GW (G₀W₀@r2SCAN) predicts that InB3N4 in Cm (-0.5% biaxial strain in the (001) plane) has a computed smallest direct gap of 1.629 eV.

In the lab, MoO3 (orthorhombic alpha-MoO3, Pnma) shows a smallest direct gap of 3.2 eV (nanostructure, diffuse reflectance spectroscopy). r2SCAN gives α-molybdenum trioxide (on the lattice of TeO3) a computed smallest direct gap of 1.117 eV.

Experiment gives unstrained PbO (P4/nmm) a smallest direct gap of 2.84 eV (300 K, optical absorption). HSE12 predicts that β-PbO in Pbcm (+1% biaxial strain in the (100) plane, other dimensions held) has a computed smallest direct gap of 3.598 eV.

HSE06 gives NaCdP in F$\bar{4}$3m, #216 a computed smallest direct gap of 0.889 eV.

WC predicts that ScInS$_2$ in R3m, #160 (-1.2% biaxial strain in the (0001) plane) has a computed smallest direct gap of 1.448 eV.

HSE06 gives Al4CN2O in I-42m a computed smallest direct gap of 3.625 eV.

DD-r2SCANH predicts that ordered PbS$_{0.5}$Te$_{0.5}$ in I$\bar{4}$2d, #122 has a computed smallest direct gap of 1.308 eV.

DSH gives Bi$_2$STeCl$_2$ in P3m1, #156 (+2% uniaxial strain along [0001]) a computed smallest direct gap of 1.949 eV.

GW (G₀W₀@PBEsol) gives ordered MgSe$_{0.5}$Te$_{0.5}$ in P3m1, #156 (-1.5% biaxial strain in the (0001) plane) a computed smallest direct gap of 2.981 eV.

HSE06 predicts that NaLaAuSb in F$\bar{4}$3m, #216 has a computed smallest direct gap of 0.642 eV.

PBE0@PBE predicts that vacancy-ordered double perovskite rubidium hexabromostannate (+2.25% biaxial strain in the (001) plane) has a computed smallest direct gap of 3.052 eV.

r2SCAN predicts that MgCO3 in P321 has a computed smallest direct gap of 5.912 eV.

Measurements on unstrained ScNbO4 (monoclinic wolframite-type, P2/c) find a band gap of 4.8 eV (powder, UV-vis diffuse reflectance). HSE06 gives wolframite-type ScNbO4 in P2/c (+3% biaxial strain in the (001) plane, other dimensions held) a computed smallest direct gap of 4.974 eV.

HSE06 gives TlSnGaF$_6$ in P3, #143 a computed smallest direct gap of 5.503 eV.

PBEsol predicts that LiCuF$_2$ in R$\bar{3}$m, #166 has a computed smallest direct gap of 2.742 eV.

rev-vdW-DF2 predicts that boron monoselenide in Fmm2, #42 has a computed smallest direct gap of 2.969 eV.